First-principles data

- MgTaIr2 (I4/mmm, #139): PET-OMat-S (machine-learned potential) G_VRH 106.0 GPa, Young's modulus (Voigt–Reuss–Hill average) 273.7 GPa, stiffness matrix element C11 326.6 GPa, stiffness matrix element C12 167.8 GPa, stiffness matrix element C13 155.8 GPa, stiffness matrix element C33 357.7 GPa
- Hf2IrCo3 (R-3m, #166): PET-OMat-S (machine-learned potential) G_VRH 84.05 GPa, Young's modulus (Voigt–Reuss–Hill average) 219.5 GPa, stiffness matrix element C11 315.6 GPa, stiffness matrix element C12 133.2 GPa, stiffness matrix element C13 134.3 GPa, stiffness matrix element C33 266.6 GPa
- TiSn2S4Se2 (P-3m1, #164): rVV10 G_VRH 20.32 GPa, Young's modulus (Voigt–Reuss–Hill average) 51.50 GPa, stiffness matrix element C11 113.5 GPa, stiffness matrix element C12 30.43 GPa, stiffness matrix element C13 15.17 GPa
- MgZn5O6 (P-3m1): MACE-MPA-0 (machine-learned potential) G_VRH 69.30 GPa, Young's modulus (Voigt–Reuss–Hill average) 183.7 GPa, stiffness matrix element C11 285.7 GPa, stiffness matrix element C12 127.8 GPa, stiffness matrix element C13 113.2 GPa, stiffness matrix element C33 299.6 GPa
- TaNbAs2 (Pc): PBEsol G_VRH 99.64 GPa, Young's modulus (Voigt–Reuss–Hill average) 253.3 GPa, maximum zone-centre phonon frequency ω_max of the modelled cell 294.5 cm^-1, ΔH_mix relative to NbAs (I41md) and TaAs (I41md) -2.011 meV atom⁻¹, Voigt-Reuss-Hill Poisson ratio ν_VRH 0.271, longitudinal acoustic velocity (polycrystalline average) 5.557 km s⁻¹
- Hg3ZnSe3Te (Pm): Stillinger-Weber (force field) G_VRH 20.27 GPa, Young's modulus (Voigt–Reuss–Hill average) 53.96 GPa, Voigt-Reuss-Hill Poisson ratio ν_VRH 0.331, longitudinal acoustic velocity (polycrystalline average) 3.249 km s⁻¹, polycrystalline transverse sound velocity 1.632 km s⁻¹, elastic Debye temperature θD 179.2 K
- Ba2TiSnO6 (Amm2, #38): PBEsol G_VRH 88.23 GPa, Young's modulus (Voigt–Reuss–Hill average) 217.7 GPa, Voigt-Reuss-Hill Poisson ratio ν_VRH 0.234, longitudinal acoustic velocity (polycrystalline average) 6.184 km s⁻¹, polycrystalline transverse sound velocity 3.646 km s⁻¹
- yttrium tantalate (YTaO4) (Cmc2_1, #36): MACE-MPA-0+D3(BJ) (machine-learned potential) G_VRH 69.39 GPa, Young's modulus (Voigt–Reuss–Hill average) 172.8 GPa, Voigt-Reuss-Hill Poisson ratio ν_VRH 0.245, longitudinal acoustic velocity (polycrystalline average) 5.461 km s⁻¹, polycrystalline transverse sound velocity 3.172 km s⁻¹, elastic Debye temperature θD 441.2 K; vs experiment: YTaO4 (P2/c): Young's modulus = 182 GPa (film, nanoindentation)
- Sc3SiC (Pm-3m, #221): SevenNet-l3i5 (machine-learned potential) G_VRH 62.10 GPa, Young's modulus (Voigt–Reuss–Hill average) 157.5 GPa, stiffness matrix element C11 247.2 GPa, stiffness matrix element C12 45.93 GPa, stiffness matrix element C44 44.47 GPa, Voigt-Reuss-Hill Poisson ratio ν_VRH 0.268
- CsLi2As (R-3m, #166): vdW-DF2 G_VRH 11.51 GPa, Young's modulus (Voigt–Reuss–Hill average) 28.59 GPa, stiffness matrix element C11 56.96 GPa, stiffness matrix element C12 10.06 GPa, stiffness matrix element C13 0.70 GPa
- hafnium orthosilicate (HfSiO4) (P2_1/m, #11): r²SCAN G_VRH 72.89 GPa, Young's modulus (Voigt–Reuss–Hill average) 189.1 GPa, Voigt-Reuss-Hill Poisson ratio ν_VRH 0.297, longitudinal acoustic velocity (polycrystalline average) 5.971 km s⁻¹, polycrystalline transverse sound velocity 3.207 km s⁻¹; vs experiment: HfSiO4 (I41/amd): Young's modulus = 297 GPa (powder, nanoindentation)
- InPSnS (R3m, #160): PET-OMat-S (machine-learned potential) G_VRH 13.02 GPa, Young's modulus (Voigt–Reuss–Hill average) 34.39 GPa, stiffness matrix element C11 74.93 GPa, stiffness matrix element C12 55.59 GPa, stiffness matrix element C13 11.13 GPa, stiffness matrix element C33 32.45 GPa
- RbK2LaCl6 (R3, #146): PBEsol G_VRH 4.80 GPa, Young's modulus (Voigt–Reuss–Hill average) 13.00 GPa, stiffness matrix element C11 23.87 GPa, stiffness matrix element C12 15.21 GPa, stiffness matrix element C13 11.13 GPa
- MgPd5Al4 (P4/mmm): PET-OMat-S (machine-learned potential) G_VRH 44.49 GPa, Young's modulus (Voigt–Reuss–Hill average) 119.6 GPa, stiffness matrix element C11 160.1 GPa, stiffness matrix element C12 114.8 GPa, stiffness matrix element C13 112.8 GPa, stiffness matrix element C33 151.7 GPa
- Sr2ScNbO6 (C2/m): PBEsol G_VRH 70.20 GPa, Young's modulus (Voigt–Reuss–Hill average) 183.8 GPa, Voigt-Reuss-Hill Poisson ratio ν_VRH 0.309, longitudinal acoustic velocity (polycrystalline average) 6.945 km s⁻¹, polycrystalline transverse sound velocity 3.652 km s⁻¹
- WRu2 (P-1, #2): MACE-MPA-0 (machine-learned potential) (remark: doubtful) G_VRH 87.99 GPa, Young's modulus (Voigt–Reuss–Hill average) 242.6 GPa, Voigt-Reuss-Hill Poisson ratio ν_VRH 0.379, longitudinal acoustic velocity (polycrystalline average) 5.583 km s⁻¹, polycrystalline transverse sound velocity 2.467 km s⁻¹, elastic Debye temperature θD 337.8 K
- HfMnCoGe (F-43m, #216): PBEsol G_VRH 96.81 GPa, Young's modulus (Voigt–Reuss–Hill average) 251.4 GPa, stiffness matrix element C11 346.7 GPa, stiffness matrix element C12 138.5 GPa, stiffness matrix element C44 92.22 GPa, Voigt-Reuss-Hill Poisson ratio ν_VRH 0.298
- AgNiP (F-43m, #216): PET-OMat-S (machine-learned potential) G_VRH 16.97 GPa, Young's modulus (Voigt–Reuss–Hill average) 48.58 GPa, stiffness matrix element C11 160.8 GPa, stiffness matrix element C12 96.41 GPa, stiffness matrix element C44 10.73 GPa, Voigt-Reuss-Hill Poisson ratio ν_VRH 0.431
- In3AlP2Sb2 (Pmm2, #25): SOGGA G_VRH 26.33 GPa, Young's modulus (Voigt–Reuss–Hill average) 68.64 GPa, Voigt-Reuss-Hill Poisson ratio ν_VRH 0.304, empirically estimated Vickers hardness 3.975 GPa, longitudinal acoustic velocity (polycrystalline average) 4.315 km s⁻¹
- Al4N2PSb (Cm): SevenNet-l3i5 (machine-learned potential) G_VRH 24.01 GPa, Young's modulus (Voigt–Reuss–Hill average) 66.17 GPa, Voigt-Reuss-Hill Poisson ratio ν_VRH 0.378, longitudinal acoustic velocity (polycrystalline average) 5.605 km s⁻¹, polycrystalline transverse sound velocity 2.483 km s⁻¹, elastic Debye temperature θD 335.5 K
- Cd3HgS3Te (P3m1, #156): PBEsol G_VRH 14.81 GPa, Young's modulus (Voigt–Reuss–Hill average) 40.68 GPa, stiffness matrix element C11 74.70 GPa, stiffness matrix element C12 46.13 GPa, stiffness matrix element C13 38.88 GPa, stiffness matrix element C33 86.13 GPa
- TaCuZn2 (P4/mmm, #123): PET-OMAD-S (machine-learned potential) G_VRH 51.26 GPa, Young's modulus (Voigt–Reuss–Hill average) 137.4 GPa, stiffness matrix element C11 202.2 GPa, stiffness matrix element C12 103.8 GPa, stiffness matrix element C13 133.0 GPa, stiffness matrix element C33 152.4 GPa
- ordered HfSi0.25Ge0.75 (Pm, #6): PET-MAD-S 1.6 (machine-learned potential) G_VRH 65.39 GPa, Young's modulus (Voigt–Reuss–Hill average) 167.6 GPa, maximum zone-centre phonon frequency ω_max of the modelled cell 336.7 cm^-1, ΔH_mix relative to HfGe (Pnma) and HfSi (Pnma) 5.916 meV atom⁻¹, Voigt-Reuss-Hill Poisson ratio ν_VRH 0.282, longitudinal acoustic velocity (polycrystalline average) 4.385 km s⁻¹
- CuAl5O8 (F-43m, #216): HSE06 G_VRH 97.14 GPa, Young's modulus (Voigt–Reuss–Hill average) 252.8 GPa, stiffness matrix element C11 313.4 GPa, stiffness matrix element C12 161.1 GPa, stiffness matrix element C44 114.4 GPa, maximum zone-centre phonon frequency ω_max of the modelled cell 829.6 cm^-1